We ran r2SCAN+U on KMnCl3 (potassium manganese trichloride) in Pnma and found that its volume is 24.9 Å³/atom. We ran r2SCAN+rVV10 on Co3NiH2 in P4/mmm and found that its density is 8.47 g/cm³, its energy above the lowest-energy combination of other phases is 85 meV/atom, its energy of cohesion is 4.02 eV per atom and its N(EF) is 0.57 per eV per atom. We ran r2SCAN meta-GGA on B2 MnNi in Pm-3m and found that its site magnetic moment (max.) is 3.78 μ_B, its volume magnetization μ0M is 2.25 T, its abs((N_↑ − N_↓)/(N_↑ + N_↓)) at EF is 39 % and its FM stabilisation energy against the most favourable competing order is 138.6 meV per magnetic atom. When CrWF6 in P312 is calculated with r2SCAN+U, the net magnetization is 0.00 Bohr magnetons per atom. When fluorite-type PtAl2 in Fm-3m is calculated with r2SCAN meta-GGA, the E_f is -0.97 eV per atom. In experiments on it, the formation enthalpy is -252 kJ/mol (quoted from the de Boer and Pretorius compilations). When NiB (nickel monoboride) in Cmcm is calculated with r2SCAN meta-GGA, the density is 7.31 g/cm³, the energy above the lowest-energy combination of other phases is 2 meV/atom, the energy of cohesion is 5.67 eV per atom and the N(EF) is 0.26 per eV per atom. When NiB (Cmcm) is measured, the density is 7.17 g/cm³ (orthorhombic, theoretical density). When NaLiCoF4 in Cmcm is calculated with DFT (PBE), the density is 3.17 g/cm³, the energy above the lowest-energy combination of other phases is 44 meV/atom and the energy of cohesion is 4.10 eV per atom. When Cs2HfF6 in P-3m1 is calculated with HSE06 hybrid DFT, the volume is 20.5 Å³/atom. Experiment gives Cs2HfF6 (P-3m1) a volume of 19.65 Å³/atom (diffraction).